Computed values

crystal  symmetry  case  theory  remark  result  experiment
rhombohedral C3GeSn4  R3m  -  WC  -  density of states within about 0.2 eV of the Fermi level 0.224 states/eV per atom  -
monoclinic Ge3N8Si3  Pm  [010] axis strained uniaxially by -2.25%  HSE06@PBE  -  calculated band gap 4.9 eV  -
cubic OsTeTi  F-43m  -  GW (G₀W₀@PBE)  -  calculated smallest direct gap 0.669 eV  -
In2AlN3  P3m1  -  PBEsol  -  density 5.993 g/cm³; mean distance to the nearest neighbour 2.019 Å; lattice constant a 3.378 Å; lattice constant c 8.375 Å; mean distance from the N site to its 4 nearest neighbours 2.080 Å  -
4H-CSi  -  -0.8% biaxial strain parallel to (0001)  PBE  without LO-TO splitting  top optical phonon 902 cm-1  unstrained CSi (3-layer polytype, F-43m): highest zone-centre phonon = 795 cm⁻¹ (Raman)
GeSiO4  Cmmm  +1.5% biaxial strain in the (001) plane, other dimensions held  PET-OMat-S (machine-learned potential)  without LO-TO splitting  top optical phonon 805 cm-1  -
rock-salt CsCl  Fm-3m  at 3 GPa  PBE+D3(BJ)  without LO-TO splitting  top optical phonon 136 cm-1  CsCl (Pm-3m): highest zone-centre phonon = 101 cm⁻¹ (film, far-infrared transmission)
monoclinic Cd2PbS3  Cc  under uniaxial strain of -3.6% in the [010] direction, other dimensions fixed  PBEsol  -  mean electron mass 0.72 m_e  -
tetragonal B2CNi2Y  I4/mmm  -  PBE  -  lattice constant a 3.536 Å; lattice constant c 10.44 Å; density 6.104 g/cm³; mean distance to the nearest neighbour 1.861 Å  a = 3.526 Å (298 K)
RbCaF3  Pm-3m  -  PBEsol  -  shear modulus (Hill average) 28.28 GPa; Young's modulus (Hill average) 72.15 GPa; elastic constant C11 117.2 GPa; elastic constant C12 21.87 GPa; elastic constant C44 19.66 GPa  shear modulus = 27.28 GPa (cubic perovskite, 298 K, Hill average of measured single-crystal elastic constants, ultrasonic pulse)
monoclinic AgAl5  C2/m  -  MACE-MPA-0 (machine-learned potential)  -  energy of formation 0.0 eV/atom  -
Li2SrTa2O7  I4/mmm  -  r2SCAN  -  calculated smallest direct gap 3.108 eV  Li2SrTa2O7 (Cmcm): optical gap = 3.9 eV (roughly, at an unstated temperature, by diffuse reflectance, on a powder)